(10-11) Sn4As3 surface (R-3m), 3.5-Å-thick slab by GGA-PBEsol -> avg. NN distance rNN 2.669 Å, vertical distance between the film's topmost and bottommost nuclei 2.539 Å, separation of the closest pair of atoms 2.637 Å
In3GaN4 (P3m1), Mg_{Ga}, on 1 of 4 sublattice sites by revPBE+D3(BJ) -> computed largest energy gap near the Fermi level 0.202 eV, computed gap between the highest occupied and lowest unoccupied levels 0.000 eV
TiTa2NbAl12 (Pmmm), Nb_{Al}^{0} (site 5 of 6), calculated in a cell of 32 atoms by rSCAN -> electronic DOS in a window of about ±0.4 eV centered on the Fermi energy 0.278 states/eV per atom
BaSrHf2O6 (Cmmm) by GGA-PBE -> lattice parameter a 8.341 Å, unit-cell edge length b 8.341 Å, length of lattice vector c 4.168 Å
chalcopyrite AgAlSe2 (I-42d), neutral Se interstitial, 32-atom cell by HSE06@PBE -> computed largest energy gap near the Fermi level 1.963 eV, computed gap between the highest occupied and lowest unoccupied levels 1.963 eV [measured: undoped AgAlSe2 (I-42d): band gap 2.55 eV]
(110) Li2CuGe surface (F-43m), 8.5-Å-thick slab by WC -> WF 4.0 eV
BaCl2, (10-10) film, about 14 Å thick, with I for the outermost Cl by GGA-PBEsol -> electron affinity (EA) 2.9 eV
HfMnGe (P-62m), (10-10) surface, 11.3 Å film by r²SCAN (remark: doubtful) -> WF 3.7 eV
molybdenum digermanide (MoGe2) (Pnma), (001) facet, 8.5-Å-thick slab by GGA-PBEsol -> WF 4.0 eV
Ca2N (R-3m), (11-20) surface, 5.3 Å film by r2SCAN+rVV10 -> computed band gap 0.0 eV
(010) HFeSe2 surface (Pnnm), 8.9-Å-thick slab by GGA-PBE -> WF 4.8 eV
Ir2ZnB2 (I4/mmm), Au_{Zn}, on 1 of 5 sublattice sites by r²SCAN -> computed gap between the highest occupied and lowest unoccupied levels 0.000 eV
hexagonal MnFeP by r²SCAN -> V/N 12 Å³ per atom
Ba2ZrHfO6 (P4/mmm), Zr_{Ba}^{0}, 30-atom supercell, referenced to the pure elements by MACE-MPA-0+D3(BJ) (machine-learned potential) -> ΔEf 2.9 eV
NiAg2Cu3 (C2/m), (100) surface, 15.9 Å film by GGA-PBEsol -> avg. NN distance rNN 2.554 Å, vertical distance between the film's topmost and bottommost nuclei 14.74 Å, separation of the closest pair of atoms 2.468 Å
Cd (Fm-3m), (111) surface, 17.7 Å film by GGA-PBEsol -> WF 4.0 eV [measured: Cd (P63/mmc): work function 4 eV (photoelectric)]
SnBiSbTe4 (C2/m) by r2SCAN+rVV10 -> electron band mass 0.16 m_0
(11-20) RuPdSi4 surface (R-3m), 4.0-Å-thick slab by MACE-MPA-0 (machine-learned potential) -> surface energy γ 1.1 J/m^2
Zr2Hf2CN3 (I4/mmm) by GGA-PBEsol -> V/N 12 Å³ per atom
selenium monosulfide (SeS) (P2), O_{i}^{0}, calculated in a cell of 24 atoms by HSE06@PBE -> computed largest energy gap near the Fermi level 1.498 eV, computed gap between the highest occupied and lowest unoccupied levels 1.498 eV
(0001) ilmenite-type lithium metatantalate surface, 4.8-Å-thick slab by GGA-PBEsol -> computed minimum vertical band gap 4.384 eV [measured: bulk LiTaO3 (R3c): smallest direct gap 4.9 eV (298 K)]
(10-11) ilmenite-type lithium metaniobate surface (R-3), 8.7-Å-thick slab by r2SCAN+D3(BJ) -> ionization potential (IP) 7.6 eV
(110) TaNbRu2 surface (P4/mmm), 8.7-Å-thick slab by LDA -> computed band gap 0.0 eV
L11 NiCu by LDA (VWN) (remark: doubtful) -> electronic DOS in a window of about ±0.2 eV centered on the Fermi energy 0.829 states/eV per atom, largest on-site spin moment 0.000 Bohr magnetons
HfSnS2Se2 (Pm), nanosheet, 2 ML by PBE+D3(BJ) -> avg. NN distance rNN 2.582 Å, thickness between the outermost atoms 9.100 Å, average spacing between adjacent layers 6.003 Å
Li2NbBiO6 (R-3) by HSE06@PBE -> computed band gap 3.0 eV
(010) Ge5C3 surface (Cm), 5.0-Å-thick slab by rev-vdW-DF2 (remark: doubtful: it includes the strain energy of another functional's geometry) -> surface energy γ 0.4 J/m^2
YV6Sn6 (P6/mmm) by r²SCAN -> calculated density 7.662 g/cc, avg. NN distance rNN 2.798 Å, lattice parameter a 5.482 Å, length of lattice vector c 9.218 Å, mean V–neighbor distance (10 nearest neighbors) 2.783 Å [measured: a = 5.52, c = 9.168 Å (MgFe6Ge6-type hexagonal, single crystal, 300 K, single-crystal X-ray diffraction)]
(111) germanium-I surface, hydrogen-terminated film, 9.9 Å thick by GGA-PBEsol -> ionization potential (IP) 4.5 eV
wurtzite magnesium telluride by HSE06@PBE -> computed largest energy gap near the Fermi level 3.187 eV, computed gap between the highest occupied and lowest unoccupied levels 3.187 eV [measured: band gap 3.49 eV (β, wurtzite, direct)]
Cd2Zn3S3Se2 (R3m) by Stillinger-Weber (force field) -> V/N 23 Å³ per atom
Zn2SSe (P-4m2), (001) biaxial strain, ε∥ = -1% by GGA-PBE -> lattice parameter a 3.915 Å, length of lattice vector c 5.636 Å